At the HSE06 hybrid DFT level, Ca3MoO6 (R-3) shows a calculated Eg^dir of 4.02 eV.
At the HSE06 hybrid DFT level, Cs4TlBr6 (P4/mnc) shows a calculated Eg^dir of 0.55 eV.
At the HSE06+D3 level, In2SnBr6 (indium tin bromide) (No. 146) shows a calculated Eg^dir of 3.33 eV, a calculated band gap with SOC of 2.93 eV, a calculated density of 4.77 g/cm³ and an energy above the convex hull of competing phases of 29 meV/atom.
According to HSE06 hybrid DFT, Ag2Ga2Se3S (No. 5) has a calculated Eg^dir of 1.76 eV and a calculated band gap with SOC of 1.73 eV.
According to HSE06 hybrid DFT, half-Heusler TiPtSn has a calculated Eg^dir of 2.20 eV and a calculated band gap with SOC of 1.26 eV.
According to r2SCAN meta-GGA, NaBa4B3N6 (No. 229) has a calculated Eg^dir of 2.97 eV.
At the HSE06 hybrid DFT level, FeIrO4 (I41md) shows a calculated Eg^dir of 1.37 eV, a calculated density of 8.24 g/cm³ and an energy above the convex hull of competing phases of 50 meV/atom.
At the HSE06 hybrid DFT level, GeBrF (Pnma) shows a calculated Eg^dir of 4.36 eV and a calculated band gap with SOC of 4.16 eV.
According to HSE06 hybrid DFT, Ca5Al2Sb6 (calcium aluminum antimonide) (No. 55) has a calculated Eg^dir of 0.63 eV and a calculated band gap with SOC of 0.55 eV. In the lab, it shows a band gap of 0.5 eV.
At the r²SCAN+rVV10 level, chalcopyrite MgSiP2 (No. 122) shows a calculated Eg^dir of 1.54 eV. Measurements on it find a band gap of 2.34 eV (chalcopyrite, UV-vis-NIR transmittance).
At the HSE06 hybrid DFT level, SrPrCuSe3 (strontium praseodymium copper selenide) (No. 62) (remark: 4f levels left out) shows a calculated Eg^dir of 1.80 eV and a calculated band gap with SOC of 1.73 eV.
At the r2SCAN meta-GGA level, Ba2Bi2O5 (P21/c) shows a calculated Eg^dir of 2.40 eV and a calculated band gap with SOC of 2.20 eV.
According to HSE06 hybrid DFT, SrLa2Ta2N6 (strontium lanthanum tantalum nitride) (No. 139) has a calculated Eg^dir of 0.87 eV and a calculated band gap with SOC of 0.84 eV.
According to r²SCAN+U, Rb2CeMnO4 (P2/m) has a calculated Eg^dir of 1.66 eV.
According to HSE06 hybrid DFT, ZnAl4S7 (zinc aluminum sulfide) (No. 31) has a calculated Eg^dir of 4.30 eV.
At the r2SCAN meta-GGA level, Bi6MoO12 (bismuth molybdenum oxide) (No. 148) shows a calculated Eg^dir of 2.28 eV.
According to HSE06 hybrid DFT, rutile TiO2 has a calculated Eg^dir of 3.38 eV. In the lab, it shows a smallest direct gap of 3.2 eV (rutile).
At the HSE06 hybrid DFT level, Ge2SiS6 (No. 72) shows a calculated Eg^dir of 2.95 eV and a calculated band gap with SOC of 2.75 eV.
At the HSE06 hybrid DFT level, KBO2 (No. 167) shows a calculated Eg^dir of 6.13 eV.
According to r²SCANh, Y2FeCrO6 (yttrium iron chromium oxide) (No. 14) has a calculated Eg^dir of 2.95 eV, a calculated band gap with SOC of 2.90 eV, a calculated density of 5.75 g/cm³ and an energy above the convex hull of competing phases of 3 meV/atom.
At the HSE06 hybrid DFT level, CsPrHgTe3 (cesium praseodymium mercury telluride) (No. 63) (remark: 4f levels left out) shows a calculated Eg^dir of 1.70 eV and a calculated band gap with SOC of 1.47 eV.
At the HSE06 hybrid DFT level, GeVF5 (No. 15) shows a calculated Eg^dir of 3.15 eV and a calculated band gap with SOC of 3.09 eV.
According to HSE06 hybrid DFT, Ca2PtO4 (P-62m) has a calculated Eg^dir of 3.07 eV, a calculated density of 6.64 g/cm³ and an energy above the convex hull of competing phases of 57 meV/atom.
According to HSE06 hybrid DFT, La2MgNbO6 (lanthanum magnesium niobium oxide) (No. 14) has a calculated Eg^dir of 1.68 eV.